First-principles data

- La2TaAsO8 in Cm: DFT (PBEsol) volume 13 Å³ per atom
- hafnium germanate (HfGeO4) in I-4m2, with the lattice vectors of HfTiO4: DFT (PBEsol) (remark: doubtful) hole mass (harmonic mean over directions) 3.659 m_e
- hcp Cd in P63/mmc: DFT-LDA (remark: doubtful) mean Fermi velocity 14.23 10⁵ m/s
- Al3GaSb4 in P-43m, pressurized to 3 GPa: B3LYP theoretical smallest direct gap 1.874 eV
- ScGaAlN3 in P3m1: PET-OMat-S (machine-learned potential) lowest optical phonon at the zone centre (negative if imaginary) 107.4 cm⁻¹
- HfNb2MoN4 in Cm, +1.5% [001] uniaxial strain: DFT (PBE) lattice constant a 12.30 Å, lattice constant b 2.977 Å, lattice constant c 5.246 Å, density 9.872 g/cm³, mean distance to the nearest neighbour 2.194 Å, shortest distance from Mo to its first shell of neighbours 2.161 Å
- W3MoTe8 in Pm, (001)-plane biaxial strain: +2%: PBE+D3(BJ) longest distance from W to its first shell of neighbours 2.908 Å, strain normal to the (001) plane -2.118 %
- EuSrHfSnO6 in F-43m: LAK net moment 0.7 μB per atom
- cubic vanadium nitride: BLYP density of states within about 0.2 eV of the Fermi level 0.948 states/eV per atom, mean Fermi velocity 3.916 10⁵ m/s
- SnPtS4 in P2/m: PBE+D3(BJ) lattice constant a 5.300 Å, lattice constant b 3.632 Å, lattice constant c 6.257 Å, density 6.096 g/cm³, mean distance to the nearest neighbour 2.430 Å, β of the conventional cell 90.77 °
- alpha-tantalum: DFT (PBEsol) (remark: doubtful) mean distance to the nearest neighbour 2.843 Å, mean distance from the Ta site to its 8 nearest neighbours 2.843 Å
- HfPtSe4 in C2/m, (100)-plane biaxial strain: +1.2%: PBE+D3(BJ) energy relative to the unstrained cell 1.956 meV/atom, mean in-plane stress, positive in tension 1.238 GPa
- Hf3P2S3 in P-62m, +1% biaxial (0001) strain at constant perpendicular cell length: DFT (PBEsol) density of states within about 0.2 eV of the Fermi level 0.143 states/eV per atom
- H2SnMoO6 in R-3: DFT (r2SCAN) (remark: doubtful) mean electron mass 1.12 electron masses
- Sc2AlBi3 in P-6m2: PET-OMat-S (machine-learned potential) (remark: doubtful: it relaxed to a cell whose proportions differ from the given one's by over 8%) volume 28 Å³ per atom
- TaMoN2 in P63/mmc: optB88-vdW density of states within about 0.2 eV of the Fermi level 0.339 states/eV per atom
- Be4SeTe3 in P-4m2: DFT (PBE) theoretical smallest direct gap 1.864 eV
- geikielite (MgTiO3) in R-3: PET-MAD-S 1.6 (machine-learned potential) volume 10 Å³ per atom [experiment: volume 10.26 Å³/atom (diffraction)]
- RuCo5 in P2/m, +1% uniaxial deformation along [010], cell otherwise fixed: DFT (PBE) mean distance to the nearest neighbour 2.493 Å, shortest distance from Co to its first shell of neighbours 2.466 Å, longest distance from Co to its first shell of neighbours 2.580 Å
- CoPt2NiGe4 in Pm, -0.8% [100] uniaxial strain: LAK density of states within about 0.2 eV of the Fermi level 0.349 states/eV per atom
- ScGaAs2 in R-3m: PET-MAD-S 1.6 (machine-learned potential) bulk modulus 89 GPa
- Pb3WO5BrCl in Cmcm: PET-OMat-S (machine-learned potential) volume 20 Å³ per atom
- Be3InPAs2 in P-6m2: MACE-MPA-0 (machine-learned potential) volume 17 Å³ per atom
- YAl3Ga2N6 in P3m1: hybrid DFT (HSE06) theoretical band gap 1.6 eV
- MoTe2, sheet, +1.2% uniaxial strain along a shortest lattice vector: DFT (PBEsol) theoretical smallest direct gap 1.163 eV
- VSSe, sheet, +0.5% biaxial strain in its plane: DFT-LDA density of states within about 0.2 eV of the Fermi level 0.769 states/eV per atom, largest spin moment on one atom 0.000 μB
- LiPd2Tl in I4/mmm: SevenNet-l3i5 (machine-learned potential) volume 17 Å³ per atom
- In3Ga2Al3N8 in P3m1: SevenNet-0 (machine-learned potential) volume 13 Å³ per atom
- Ir2Pd in I4/mmm, -3% uniaxial strain along [001]: DFT (PBE) lattice constant a 2.783 Å, lattice constant c 11.34 Å, density 18.57 g/cm³, mean distance to the nearest neighbour 2.689 Å, shortest distance from Ir to its first shell of neighbours 2.649 Å, longest distance from Ir to its first shell of neighbours 2.783 Å
- MgZn5O6 in P3m1: DFT-LDA theoretical band gap 1.0 eV
- Ba2PbSnO6 in P4/mmm, +3% biaxial strain in the (001) plane, other dimensions held: DFT (PBE) energy relative to the unstrained cell 20.98 meV/atom, mean in-plane stress, positive in tension 6.819 GPa
- Si5GeN8 in Pm, +1.2% uniaxial strain along [010]: HSE06@PBE theoretical band gap 5.4 eV